Mn<sub>2</sub>AlB<sub>2</sub> MAB phase [Cmmm] by HSE06 => magnetic moment per atom 0.20 μB/atom
Hf<sub>4</sub>CoAg intermetallic [P4/mmm] by PBEsol => magnetic moment per atom 0.05 μB/atom
VZrTaO<sub>6</sub> (vanadium zirconium tantalum oxide) [P4<sub>2</sub>nm], constrained to the VRuTaO<sub>6</sub> lattice by HSE06 => magnetic moment per atom 0.22 μB/atom
W2MnRu [Fm-3m] by revTPSS => magnetic moment per atom 0.43 μB/atom
β-ErH2, (110) biaxial strain, ε = -2% by PBEsol => magnetic moment per atom 0.85 μB/atom
Na<sub>2</sub>MoBr<sub>6</sub> (sodium molybdenum bromide) [R-3], ε_[11-20] = -1.5%, uniaxial by PBEsol+SOC => magnetic moment per atom 0.22 μB/atom
VSi<sub>5</sub>C<sub>6</sub> [P3m1] by HSE03 => magnetic moment per atom 0.08 μB/atom
Fe<sub>6</sub>In<sub>5</sub>Pb intermetallic [Immm] by HISS => magnetic moment per atom 1.30 μB/atom
HfCrSi<sub>2</sub>C<sub>4</sub> [P3m1], constrained to the HfMoSi<sub>2</sub>C<sub>4</sub> lattice by HISS => magnetic moment per atom 0.25 μB/atom
FeF<sub>4</sub> (iron fluoride) [Cmmm] by MS0 (remark: not the ground state) => magnetic moment per atom 0.00 μB/atom
MnRuNiAl intermetallic [F-43m] by r2SCAN+SOC => magnetic moment per atom 1.01 μB/atom
V2Mn3Al [Cmmm], +1.6% uniaxial strain along [100] by r2SCAN+rVV10 (remark: doubtful) => magnetic moment per atom 0.68 μB/atom
PbCr<sub>2</sub>I<sub>6</sub> (lead chromium iodide) [C2/m] by r2SCAN+rVV10 => magnetic moment per atom 0.89 μB/atom
Co<sub>9</sub>Ni<sub>2</sub>Ir intermetallic [P-62m] by vdW-DF-C09 => magnetic moment per atom 1.36 μB/atom
CoNi<sub>4</sub> intermetallic [Immm] by SCAN => magnetic moment per atom 0.94 μB/atom
MnFeB<sub>2</sub> (manganese iron boride) [Amm2], biaxial ε<sub>∥</sub> = +3%, (001) plane by LDA => magnetic moment per atom 0.82 μB/atom [lab value: unstrained MnFeB2 (alloy, Pnma): saturation moment per atom = 0.6816 μB (magnetometry)]
Ba2CuTeO6 [I4/mmm] by LDA => magnetic moment per atom 0.06 μB/atom
Ag2CoBr4 [I-42m] by PBEsol => magnetic moment per atom 0.43 μB/atom
Zr<sub>2</sub>VWCo<sub>2</sub>Si<sub>4</sub> [C222] by PBEsol => magnetic moment per atom 0.29 μB/atom
CoPdCu2N [P4/mmm] by r2SCAN+SOC => magnetic moment per atom 0.35 μB/atom
CuMn2As2O8 [P-1], on the lattice of CuZn2As2O8 by rev-vdW-DF2+U => magnetic moment per atom 0.85 μB/atom
Ce<sub>2</sub>Zn<sub>2</sub>Al<sub>4</sub>SiGe [Amm2] by HSE06 => magnetic moment per atom 0.19 μB/atom
Mn<sub>4</sub>HgSTe<sub>4</sub> [R3m] by r2SCAN (remark: not the ground state) => magnetic moment per atom 2.00 μB/atom
ZrVI<sub>6</sub> (zirconium vanadium iodide) [P-31m], at p = 8 GPa by LDA (remark: not the ground state) => magnetic moment per atom 0.22 μB/atom
Y<sub>2</sub>MoO<sub>2</sub> (yttrium molybdenum oxide) [I4/mmm] by r2SCAN (remark: not the ground state) => magnetic moment per atom 0.80 μB/atom
Cu<sub>2</sub>NiSiS<sub>4</sub> [I-42m] by rMS-RPBEl (remark: not the ground state) => magnetic moment per atom 0.22 μB/atom
PtNi<sub>4</sub> intermetallic [I4/m] by LDA => magnetic moment per atom 0.57 μB/atom
WCo<sub>5</sub> intermetallic [P-62m], constrained to the CuCo<sub>5</sub> lattice by HISS (remark: doubtful: the cell isn't fully relaxed) => magnetic moment per atom 1.48 μB/atom
Ti<sub>3</sub>RhCo<sub>2</sub> intermetallic [P4/mmm] by LDA (remark: doubtful) => magnetic moment per atom 0.00 μB/atom
PdNi2AgCu2 [Cmmm] by PBEsol => magnetic moment per atom 0.14 μB/atom
LaCoNiAs2 [I-4m2] by PBEsol+SOC => magnetic moment per atom 0.12 μB/atom
CrFePd<sub>8</sub>Au<sub>2</sub> intermetallic [Fmmm] by PBEsol (remark: not the ground state) => magnetic moment per atom 0.56 μB/atom